Computed values

Pb2Nb4C3 (P-3m1) / r2SCAN+rVV10 / formation energy per atom: -0.47 eV/atom
SrIrGa4 (Pmma) / r²SCAN / formation energy per atom: -0.53 eV/atom
Pm4O5Se (P-3m1) / r²SCAN / formation energy per atom: -3.52 eV/atom
GdGe26Si26N (R3m) / r²SCAN / formation energy per atom: 0.03 eV/atom
Sn2Al7Ni8 (P-3m1) / r²SCAN / formation energy per atom: -0.53 eV/atom
Cs2C2O4 (P21/c) / r2SCAN+rVV10 / formation energy per atom: -1.72 eV/atom
4H-stannic sulfide (P63mc) / r2SCAN+rVV10 / formation energy per atom: -0.52 eV/atom; vs experimental value: SnS2 (berndtite, P-3m1): formation enthalpy = -40 kcal/mol, or -0.578 eV/atom
SnPt5CsTe2 (Pmma) / r²SCAN / formation energy per atom: -0.48 eV/atom
AlPt2 (Pnma) / r²SCAN / formation energy per atom: -0.91 eV/atom; vs experimental value: AlPt2 (Pmma): formation enthalpy = -264 kJ/mol, or -0.9121 eV/atom (quoted from the de Boer 1988 and Pretorius 1991 compilations)
W4TaC5 (Amm2) / r²SCAN / formation energy per atom: -0.18 eV/atom
BaSrSb (I4/mmm) / r2SCAN+rVV10 / formation energy per atom: -1.12 eV/atom
Zr2ScN4 (I-42d) / r²SCAN / formation energy per atom: -1.56 eV/atom
TiO2 (titanium(IV) oxide) (Fmm2) / r²SCAN / formation energy per atom: -3.30 eV/atom; vs experimental value: TiO2 (phase not stated): formation enthalpy = -944.7 kJ/mol (298 K)
GaLu2Si2 (P4/mbm) / r²SCAN / formation energy per atom: -0.68 eV/atom
ordered Hf0.8Ti0.2N (I4/m) / r²SCAN / formation energy per atom: -1.89 eV/atom
Mo2FeNiCa4O12 (P-1) / r2SCAN+U / formation energy per atom: -2.52 eV/atom
Mg8GdSr6BaO16 (Pm) / r²SCAN / formation energy per atom: -2.82 eV/atom
In2Cd3Pd2 (Ibam) / r²SCAN / formation energy per atom: -0.29 eV/atom
ReTc3O (P-3m1) / r²SCAN / formation energy per atom: -0.49 eV/atom
ordered CoGe0.75Si0.25 (R3) / r²SCAN / formation energy per atom: -0.11 eV/atom
Li2WO6H4 (C2/m) / r2SCAN+D4 / formation energy per atom: -1.71 eV/atom
Al3Hg2Ag3Te8 (P-4) / r2SCAN+rVV10 / formation energy per atom: -0.33 eV/atom
Ca4La2Ga5Hf2Si4BO28 (C2) / HSE / formation energy per atom: -2.90 eV/atom
Sc4SbAs3H (Pmm2), treated as non-magnetic / r2SCAN+rVV10 / formation energy per atom: -1.12 eV/atom